Calculated properties

| Compound | Symmetry | Case | experiment | Theory | Remark | Result |
|---|---|---|---|---|---|---|
| tetragonal silver gallium selenide AgGa<sub>2</sub>Se<sub>4</sub> | I-4, no. 82 | - | - | DFT (PBEsol) | - | cell parameter a 5.562 Å; unit-cell parameter c 10.87 Å |
| tetragonal Nb<sub>2</sub>Cu intermetallic | I4/mcm, no. 140 | (100) slab, t<sub>film</sub> = 12.5 Å | - | hybrid DFT (HSE06) | doubtful: it includes the strain energy of another functional's geometry | surface energy per unit area 2.22 J m⁻² |
| cubic chromium tin sulfide Cr<sub>4</sub>SnS<sub>8</sub> | F-43m, no. 216 | - | - | DFT (PBEsol) | - | lowest optical phonon frequency at Γ (imaginary shown as negative) 97.87 cm⁻¹ |
| orthorhombic ordered Ga<sub>0.4</sub>Al<sub>0.6</sub>N | Imm2, no. 44 | - | Ga0.4Al0.6N (alloy, P63mc): band gap 5.0 eV (film, 10 K, band-edge photoluminescence peak) | BEEF-vdW | - | calculated largest energy gap near the Fermi level 3.219 eV; calculated energy of the lowest unoccupied state relative to the highest occupied state 3.219 eV |
| orthorhombic zirconium titanium tungsten silicide ZrTiWSi<sub>2</sub> | Cmmm, no. 65 | - | - | DFT (r2SCAN) | - | average distance from Zr to its 6 nearest neighbors 2.724 Å |
| trigonal TlGeSbBr<sub>6</sub> | P312, no. 149 | (11-20) slab, t<sub>film</sub> = 14.3 Å | - | DFT (PBEsol) | - | CBM depth below vacuum 4.01 eV |
| rhombohedral Au<sub>8</sub>Al<sub>3</sub> intermetallic | R-3c, no. 167 | Pb atom occupying an Al lattice site (site 3 of 3), 1 in every 12 substituted | - | optB86b-vdW | doubtful: it includes the strain energy of another functional's geometry | substitution energy E<sub>sub</sub> 1.81 eV |
| rhombohedral GeSi<sub>8</sub>C | R3m, no. 160 | (11-20) slab, t<sub>film</sub> = 7.4 Å | - | DFT (PBEsol) | - | surface energy per unit area 1.13 J m⁻² |